formula  space group  case  expt.  functional  remark  result
MgHgF2  R-3m  -  -  DFT-PBEsol  -  N(E) within ~0.4 eV of E_F 0.088 states/eV per atom
Co2Al5  P63/mmc  Hg substituting for Al (next to 6 Al and 6 Co), 1 in 20  -  OFR2  -  N(E) within ~0.4 eV of E_F 0.351 states/eV per atom
rutile-type iridium dioxide  -  P_Ir, 1 of 8 replaced  -  HISS+SOC  -  N(E) within ~0.4 eV of E_F 0.121 states/eV per atom
ordered ScSe0.75S0.25  Cmmm  B_Se (site 2 of 2), 1 of 12 replaced  -  DFT-PBEsol  -  N(E) within ~0.4 eV of E_F 0.469 states/eV per atom
Ta4AlS8  F-43m  Br_S (3-fold site), 3.12% Br-doped  -  DFT-PBEsol  -  N(E) within ~0.4 eV of E_F 0.364 states/eV per atom
Y2CuGa  P4/mmm  Sn_Ga, 1 of 8 replaced  -  DFT-HSE06  -  N(E) within ~0.4 eV of E_F 0.501 states/eV per atom
Nb4AlC2  Cmcm  Sn_Al, 1 of 4 replaced  -  OFR2  -  N(E) within ~0.4 eV of E_F 0.448 states/eV per atom
Ir3Si  I4/mcm  vanadium atom occupying a silicon lattice site, 1 of 8 replaced  -  DFT-PBEsol  -  N(E) within ~0.4 eV of E_F 0.549 states/eV per atom
NbMo3S4Se4  P-6m2  As_Se (next to 3 Nb), 1 of 16 replaced  -  HSE06+D3(BJ)  -  N(E) within ~0.4 eV of E_F 0.161 states/eV per atom
TiMo3Se5Te3  P1  neutral Se interstitial, 24-atom cell  -  rVV10  -  N(E) within ~0.4 eV of E_F 0.409 states/eV per atom
Ba3CaIr2O9  P-3m1  neutral Ba vacancy (site 2 of 2), 30-atom cell  -  r2SCAN+rVV10  doubtful  N(E) within ~0.4 eV of E_F 0.312 states/eV per atom; near-E_F spin polarization -42.50 %; net magnetic moment of the simulation cell (spin only) 4.009 μB; largest local spin magnetic moment μ_spin 1.031 μB
Sr4PtAg  P4/mmm  -  -  HISS  -  N(E) within ~0.4 eV of E_F 0.486 states/eV per atom
Ge9S9AsSe8  -  sheet, middle pair  -  DFT-PBEsol  -  N(E) within ~0.4 eV of E_F 0.130 states/eV per atom
ZrNbMo  Imma  neutral Mo-on-Zr antisite, 36-atom cell  -  r2SCAN+D3(BJ)  -  N(E) within ~0.4 eV of E_F 0.914 states/eV per atom
CuAu-type NiPt  -  -  Ni0.5Pt0.5 (alloy, Fm-3m): ordered moment = 0.28 μB (for Ni, magnetic diffuse neutron scattering)  BEEF-vdW  -  N(E) within ~0.4 eV of E_F 1.444 states/eV per atom; near-E_F spin polarization -39.30 %; largest local spin magnetic moment μ_spin 0.717 μB
CuI3  P-1  neutral I vacancy (site 2 of 3), 32-atom cell  -  DFT-HSE06  -  N(E) within ~0.4 eV of E_F 0.421 states/eV per atom
Ta2MoWSe8  Pm  -  -  BEEF-vdW  -  N(E) within ~0.4 eV of E_F 0.377 states/eV per atom
Ti7CN6  C2/m  neutral v_N (site 2 of 3), supercell size: 42 atoms  -  DFT-r2SCAN  -  N(E) within ~0.4 eV of E_F 0.392 states/eV per atom
TaIrSi  Pnma  Pb_Ta, 1 of 8 replaced  -  DFT (LDA)  -  N(E) within ~0.4 eV of E_F 0.414 states/eV per atom
La2Ni3P4  P-4m2  Co_Ni (site 3 of 3), 1 of 12 replaced  -  DFT-HSE06  -  N(E) within ~0.4 eV of E_F 0.303 states/eV per atom
C15 ThOs2  -  Cu_Os, 1 of 16 replaced  -  DFT-PBEsol  -  N(E) within ~0.4 eV of E_F 0.967 states/eV per atom
Ag5Sn2  P-1  -  -  WC  -  N(E) within ~0.4 eV of E_F 0.311 states/eV per atom
Mo2GaC MAX phase  -  Ag_Mo, 25% Ag-doped  -  DFT-PBEsol  -  N(E) within ~0.4 eV of E_F 0.567 states/eV per atom
Ca2ZnGa7  P-4m2  neutral Ga-on-Ca antisite, 30-atom cell  -  DFT-HSE06  -  N(E) within ~0.4 eV of E_F 0.215 states/eV per atom
Fe2Co3  P3m1  Al_Fe (site 1 of 4), 25% Al-doped  -  DFT-r2SCAN  -  N(E) within ~0.4 eV of E_F 0.890 states/eV per atom; near-E_F spin polarization -67.89 %; net magnetic moment of the simulation cell (spin only) 18.73 μB; largest local spin magnetic moment μ_spin 2.873 μB
MoAl4  P1  Cd_Al (site 2 of 7), 1 of 24 replaced  -  DFT-PBEsol  doubtful: it relaxed to a cell whose proportions differ from the given one's by over 8%  N(E) within ~0.4 eV of E_F 0.412 states/eV per atom
In5Te2Se2S  R3m  P_S, 1 of 4 replaced  -  DFT-HSE06  -  N(E) within ~0.4 eV of E_F 0.283 states/eV per atom
La6SbBi5  C2/m  Sn_Bi (site 1 of 3), 1 of 15 replaced  -  DFT-HSE06  -  N(E) within ~0.4 eV of E_F 0.201 states/eV per atom
Rb2NaMgF6  Fm-3m  Sc substituting for Mg, 1 in 4  -  WC  -  N(E) within ~0.4 eV of E_F 1.277 states/eV per atom
MnPd5S  P4/mmm  vanadium atom occupying a manganese lattice site, 1 of 4 replaced  -  BLYP  -  N(E) within ~0.4 eV of E_F 0.558 states/eV per atom; near-E_F spin polarization 25.72 %; net magnetic moment of the simulation cell (spin only) 16.01 μB; largest local spin magnetic moment μ_spin 4.213 μB
Mo3Al2C  P4_132  -  -  DFT-HSE06  -  N(E) within ~0.4 eV of E_F 0.500 states/eV per atom
TaTi2O6  P4_2/mnm  F_O (site 1 of 2), 1 of 24 replaced  -  DFT-HSE06  -  N(E) within ~0.4 eV of E_F 0.017 states/eV per atom; net magnetic moment of the simulation cell (spin only) 5 μB; largest local spin magnetic moment μ_spin 0.714 μB